DFT results

tetragonal Zr<sub>2</sub>In<sub>3</sub> [P4/m, tetragonal]; DFT-r2SCAN; volume 22.2 Å³ per atom
rhombohedral NaLuO<sub>2</sub> [R-3m, rhombohedral]; DFT-HSE06; volume 13.2 Å³ per atom
triclinic BiCoO(AsO<sub>4</sub>) [P-1, triclinic]; r2SCAN+U; volume 13.4 Å³ per atom
orthorhombic RbCuAu<sub>2</sub>Te<sub>2</sub> [Cmme, orthorhombic]; r2SCAN+rVV10; volume 28.2 Å³ per atom
Al3SiO6F [R3m]; DFT-r2SCAN; volume 10.5 Å³ per atom
tetragonal iron vanadate (FeVO<sub>4</sub>) [I4<sub>1</sub>md, tetragonal]; r2SCAN+rVV10; volume 9.9 Å³ per atom; vs experimental value: FeVO4 (Cmcm): volume 11.86 Å³/atom (diffraction)
trigonal PbCdSe<sub>2</sub> [P3m1, trigonal]; r2SCAN+rVV10; volume 29.2 Å³ per atom
rhombohedral Sr<sub>2</sub>Au<sub>6</sub>Cd<sub>11</sub> [R-3m, rhombohedral]; DFT-r2SCAN; volume 21.8 Å³ per atom